{"formula": "CsCl-type AuEr", "xc": "AM05", "lattice parameter along the a axis [Å]": 3.511, "lab value": "a = 3.535 Å (CsCl type, 298 K)"}
{"formula": "Tl2Cd2(SO4)3", "sg": "P213", "xc": "AM05", "lattice parameter along the a axis [Å]": 10.487, "lab value": "a = 10.421 Å (295 K, diffraction)"}
{"formula": "CdSb", "sg": "Pbca", "xc": "BEEF-vdW", "lattice parameter along the a axis [Å]": 6.734, "b-axis length [Å]": 8.481, "lattice parameter c [Å]": 8.811, "lab value": "a = 6.47 Å (300 K, on the paper's own axes)"}
{"formula": "inverse spinel Fe₂CoO₄", "sg": "Imma", "xc": "r2SCAN+U", "lattice parameter along the a axis [Å]": 5.953, "b-axis length [Å]": 5.903, "lattice parameter c [Å]": 8.431}